DFT results

the cadmium manganese telluride CdMnTe2 (Pmm2, orthorhombic) was studied in DFT-r2SCAN (remark: not the ground state), where its mean atomic volume equals 33.7 Å^3/atom. Au2ZnSiS4 (Pmn21) (-1.2% biaxial strain in the (001) plane) was studied in r2SCAN0, where its calculated minimum vertical band gap equals 3.588 eV. Within WC, the scandium nickel platinum antimonide Sc2NiPtSb2 (P-4m2, tetragonal) is found to have an enthalpy of mixing ΔH_mix from the F-43m end members ScPtSb and ScNiSb of 14.82 meV per atom. Within MACE-MPA-0 (machine-learned potential), Cu2HgGeS2Te2 (C2) is found to have a mean atomic volume of 25.0 Å^3/atom. AuPS2 (Cm, monoclinic) (+0.8% uniaxial deformation along [001]) was studied in PBEsol+D3(BJ), where its mean atomic volume equals 20.0 Å^3/atom. the molybdenum titanium telluride Mo2TiTe6 (R-3, rhombohedral) was studied in DFT-HSE06, where its calculated band gap Eg equals 0.00 eV. Zr2TeSe (Imma) was studied in DFT (LDA), where its calculated band gap Eg equals 0.00 eV. YScAg4 intermetallic (C2/m, monoclinic) ((010)-plane biaxial strain: +0.5%) was studied in r2SCAN+SOC, where its calculated band gap Eg equals 0.00 eV. La2Cl3I3 (P-6, hexagonal) was studied in DFT-PBEsol, where its Debye temperature derived from elastic moduli equals 190.9 K. Within DFT-HSE06, the magnesium zirconium oxide MgZr2O5 (Cmcm, orthorhombic) is found to have a crystallographic density Dx of 4.441 g cm⁻³, a mean NN distance of 2.021 Å, a lattice parameter a of 3.966 Å, a b of 10.35 Å, a c lattice constant of 10.45 Å and an average nearest-neighbor distance around Zr (CN = 6) of 2.100 Å. Within DFT-PBEsol, InGa3PSb3 (P3m1, trigonal) (-3% uniaxial deformation along [1-100]) is found to have a calculated band gap Eg of 0.00 eV. BaMgAu2V2O8 (P-3, trigonal) was studied in DFT-r2SCAN, where its frequency of the lowest Γ-point optical mode (negative values denote imaginary frequencies) equals 12.63 cm^-1. Within GFN1-xTB (tight binding), W (Pm-3n) (-0.5% uniaxial strain along [110]) is found to have an E_strained − E_unstrained of 0.156 meV per atom and a uniaxial stress (+ tensile, − compressive) of -0.582 GPa. Within DFT-HSE06, Sc2RhZn (P4/mmm) is found to have a calculated band gap Eg of 0.00 eV. Within DFT-PBEsol, Ti2PdNiZn2In2 (P-4m2) is found to have a ΔHf of -0.29 eV atom⁻¹. Within DFT-HSE06, TiTa2Nb3 (P4/mmm) (-3% uniaxial strain along [110]) (remark: without LO-TO splitting) is found to have a highest phonon wavenumber at q = 0 (without LO–TO splitting) of 212 cm^-1. Within revTPSS, the molybdenum vanadium telluride MoVTe4 (P-6m2, hexagonal) is found to have a net magnetization of 0.16 μ_B/atom. Cu2SiTe2S (Cm) was studied in WC, where its density of states within about 0.4 eV of the Fermi energy equals 0.290 states/eV per atom. Within HSE12, MnCo intermetallic (Pmma, orthorhombic) (at p = 4 GPa) is found to have a mean atomic volume of 9.7 Å^3/atom. Within PET-MAD-S 1.6 (machine-learned potential), the hafnium silicide Hf2Si (I4/mcm, tetragonal) (+2% uniaxial deformation along [110]) is found to have a mean atomic volume of 18.8 Å^3/atom. Within DFT (LDA), TiRhAl2 intermetallic (P-6m2, hexagonal) (in the TiAgAl2 lattice) (remark: without LO-TO splitting) is found to have a highest phonon wavenumber at q = 0 (without LO–TO splitting) of 290 cm^-1. Within MS1, KNaTiF6 (P312) is found to have a calculated minimum vertical band gap of 5.607 eV. Within PET-OMAD-S (machine-learned potential), In3AlAs2Sb2 (Pmm2, orthorhombic) (+2% uniaxial deformation along [010]) is found to have an E_strained − E_unstrained of 2.156 meV per atom and a uniaxial stress (+ tensile, − compressive) of 1.147 GPa. Within BEEF-vdW, the hafnium titanium carbide HfTiC (Pmn21, orthorhombic) is found to have a mean atomic volume of 14.8 Å^3/atom. Within PET-MAD-S 1.6 (machine-learned potential), WCo intermetallic (Pmma, orthorhombic) (remark: without LO-TO splitting) is found to have a highest phonon wavenumber at q = 0 (without LO–TO splitting) of 272 cm^-1. As measured, MgS (Fm-3m) has a volume of 17.61 Å³/atom (diffraction). zincblende MgS was studied in DFT-PBEsol, where its mean atomic volume equals 22.5 Å^3/atom. Within DFT-HSE06, the rubidium cesium oxide RbCsO (F-43m, cubic) is found to have a calculated band gap Eg of 2.69 eV. cubic perovskite CsMgCl3 (at p = 2 GPa) was studied in DFT-PBEsol, where its static dielectric constant equals 7.4. Measurements on unstrained PbO2 (plattnerite, P42/mnm) find a density of 9.375 g/cm³ (given as specific gravity). Within DFT-r2SCAN, the lead oxide PbO2 (C2/m, monoclinic) (+2% uniaxial deformation along [010]) is found to have a lattice parameter a of 15.50 Å, a b of 3.464 Å, a c lattice constant of 4.951 Å, a crystallographic density Dx of 8.999 g cm⁻³, a mean NN distance of 2.153 Å and a smallest first-neighbour distance of lead of 2.135 Å. the magnesium titanium oxide Mg2TiO4 (C2/m, monoclinic) was studied in DFT-PBEsol, where its calculated band gap Eg equals 2.66 eV. Cs4KClI4 (Immm) was studied in DFT-PBEsol, where its electron band mass equals 0.35 mₑ. Within DFT-PBEsol, the lithium platinum oxide Li2PtO2 (Immm, orthorhombic) (in the Li2NiO2 lattice) is found to have a calculated band gap Eg of 1.12 eV.